Simulation summary

vdW-DF2 gives L12 Pd3Sn in Pm-3m (+2.4% biaxial strain in the (001) plane) a volume of 18.7 Å3/atom. Experiment gives unstrained Pd3Sn (Pm-3m) a volume of 15.71 Å³/atom (diffraction). PET-OMAD-S (machine-learned potential) gives Cd2 Mg1 Se1 Te2 in P3m1, #156 a volume of 31.6 Å3/atom. LDA gives Ag1 Si1 in Immm, #71 an electronic DOS in a window of about ±0.2 eV centered on the Fermi energy of 0.300 states/eV per atom and an average Fermi velocity of 6.796 10⁵ m/s. r2SCAN gives A-type yttrium(III) oxide a volume of 13.5 Å3/atom. As measured, Y2O3 (Ia-3) has a volume of 14.91 Å³/atom (diffraction).